Calculated properties

compound	space group	functional	remark	mean atomic volume [Å^3/atom]	experiment
scheelite-type PbWO4	I4_1/a	RPBE	-	16.5	volume = 14.99 Å³/atom (290 K, diffraction)
sulvanite Cu3NbSe4	P-43m	optB86b-vdW	-	22.3	-
tetragonal TlCuSe2	I-42d	DFT-r2SCAN	-	25.7	volume = 24.81 Å³/atom (diffraction)
monoclinic TiS3	P2_1/m	DFT-PBE	-	20.8	volume = 18.12 Å³/atom (293 K, diffraction)
Bi4Ge3O12	I-43d	r2SCAN+D3	-	15.2	volume = 15.22 Å³/atom (diffraction)
CuInTe2	I-42d	PBE+D3	-	29.9	volume = 29.33 Å³/atom (diffraction)
A15 Mo3Ga	Pm-3n	DFT (LDA)	-	14.5	volume = 15.05 Å³/atom (2 K, diffraction)
alamosite (PbSiO3)	-	vdW-DF2	-	16.1	volume = 14.93 Å³/atom (diffraction)
B2 RhGa	Pm-3m	r2SCAN+D3	-	13.3	volume = 13.55 Å³/atom (diffraction)
CaMgSi	Pnma	vdW-DF-cx	-	22.5	volume = 22.68 Å³/atom (100 K, diffraction)
Ag2GeS3	Cmc21	DFT-r2SCAN	-	22.4	volume = 22.06 Å³/atom (diffraction)
cubic Tm2S3	Ia-3	DFT-PBE	-	24.7	volume = 24.35 Å³/atom (diffraction)
covellite CuS	-	r2SCAN+D4	-	16.5	volume = 17.01 Å³/atom (diffraction)
orthorhombic CsTmCdTe3	Cmcm	r2SCAN+D3	-	36.5	volume = 36.54 Å³/atom (293 K, diffraction)
orthorhombic Cs2HgSn3Se8	P2_12_12_1	revPBE	it relaxed far from the starting structure	43.6	volume = 33.20 Å³/atom (293 K, diffraction)
CdI2-type TiTe2	-	HSE06+D3	-	24.5	volume = 26.76 Å³/atom (diffraction)
D03-ordered Fe3Al	-	revTPSS	-	11.4	-
chalcopyrite AgGaTe2	-	HSEsol	-	29.7	volume = 29.51 Å³/atom (diffraction)
tetragonal WOCl4	I4	vdW-DF2	-	25.1	volume = 23.94 Å³/atom (diffraction)
orthorhombic LuFeO3	Pnma	PBE+U	-	11.3	volume = 10.94 Å³/atom (diffraction)
pyrite-type NiSe2	Pa-3	DFT-PBEsol	-	16.5	volume = 17.67 Å³/atom (diffraction)
orthorhombic La2S3	Pnma	r2SCAN+D4	-	25.0	volume = 25.78 Å³/atom (diffraction)
defect chalcopyrite HgGa2S4	I-4	DFT-r2SCAN	-	22.9	volume = 22.21 Å³/atom (diffraction)
α-MgH2	-	DFT-HSE06	-	10.1	volume = 10.27 Å³/atom (diffraction)